DFT results

hexagonal Ru-Pt compound Ru5Pt (P-62m, hexagonal) was studied in PET-MAD-S 1.6 (machine-learned potential), where its enthalpy of formation equals 0.0 eV atom⁻¹.
monoclinic ordered MgZr0.5Ti0.5N2 (P2/m, monoclinic) was studied in AM05 (remark: doubtful: it includes the strain energy of another functional's geometry), where its enthalpy of formation equals -1.3 eV atom⁻¹.
Within optPBE-vdW, cubic Co-In compound CoIn (Pm-3m, cubic) is found to have an enthalpy of formation of 0.2 eV atom⁻¹.
monoclinic MgZnPbSnTe4 (P2/m, monoclinic) was studied in SevenNet-l3i5 (machine-learned potential), where its enthalpy of formation equals -0.4 eV atom⁻¹.
Within revTPSS, monoclinic ordered In1.5Ga0.5S2Te (Cm, monoclinic) (remark: doubtful: it includes the strain energy of another functional's geometry) is found to have an enthalpy of formation of -0.4 eV atom⁻¹.
orthorhombic Pb2Ge3C (Imm2, orthorhombic) was studied in DFT (PBEsol), where its enthalpy of formation equals 0.5 eV atom⁻¹.
Within rVV10, orthorhombic Sc4SeS3Cl4 (Fmm2, orthorhombic) is found to have an enthalpy of formation of -2.1 eV atom⁻¹.
Within TM, trigonal magnesium lanthanum zinc germanide MgLaZn2Ge2 (P-3m1, trigonal) (remark: doubtful: it includes the strain energy of another functional's geometry) is found to have an enthalpy of formation of -0.5 eV atom⁻¹.
Within MS2, cubic Zr-Ag-Zn compound ZrAgZn2 (F-43m, cubic) is found to have an enthalpy of formation of -0.2 eV atom⁻¹.
MgBi2O6 (P-31m) was studied in rev-vdW-DF2, where its enthalpy of formation equals -1.3 eV atom⁻¹.
Within DFT (r2SCAN), Pb3Hf2SnO9 (P3m1) is found to have an enthalpy of formation of -2.4 eV atom⁻¹.
trigonal Ir-Al compound IrAl (P3m1, trigonal) was studied in PET-OMat-S (machine-learned potential), where its enthalpy of formation equals -0.4 eV atom⁻¹. When IrAl (Pm-3m) is measured, the formation enthalpy is -185 kJ/mol (give or take 0.018, by direct synthesis calorimetry).
Ta2NbW5 (Pmm2) was studied in PET-OMAD-S (machine-learned potential), where its enthalpy of formation equals 0.1 eV atom⁻¹.
HfMoSe3Te (P3m1) was studied in rev-vdW-DF2, where its enthalpy of formation equals -0.8 eV atom⁻¹.
Ba2Sb2O5 (P21/c) was studied in hybrid DFT (HSE06), where its enthalpy of formation equals -2.0 eV atom⁻¹.
Within PBEsol+D3(BJ), monoclinic LiC2O2 (C2/m, monoclinic) is found to have an enthalpy of formation of -1.1 eV atom⁻¹.
Within DFT (LDA), tetragonal magnesium germanium phosphide (MgGeP2) (I-42d, tetragonal) is found to have an enthalpy of formation of -0.3 eV atom⁻¹.
TlMgZnBO3Br2 (R3) was studied in DFT (PBEsol), where its enthalpy of formation equals -1.8 eV atom⁻¹.
Within DFT (PBEsol), tetragonal yttrium hafnium germanide YHfGe (P4/nmm, tetragonal) is found to have an enthalpy of formation of -0.7 eV atom⁻¹.
TaNb2W3 (Amm2) was studied in MS-PBEl, where its enthalpy of formation equals -0.1 eV atom⁻¹.
trigonal Cd3Be3Se5Te (P3m1, trigonal) was studied in optB88-vdW (remark: doubtful: it includes the strain energy of another functional's geometry), where its enthalpy of formation equals -0.6 eV atom⁻¹.
hexagonal ordered Zr2CS0.5Se0.5 (P-6m2, hexagonal) was studied in DFT (PBEsol), where its enthalpy of formation equals -1.4 eV atom⁻¹.
Within DFT (r2SCAN), tetragonal Pt-Ni-Al compound PtNi2Al3 (P4/mmm, tetragonal) is found to have an enthalpy of formation of -0.8 eV atom⁻¹.
tetragonal ordered Mg0.25Cd0.25Hg0.5Se (I-42m, tetragonal) was studied in WC (remark: doubtful: it includes the strain energy of another functional's geometry), where its enthalpy of formation equals -0.5 eV atom⁻¹.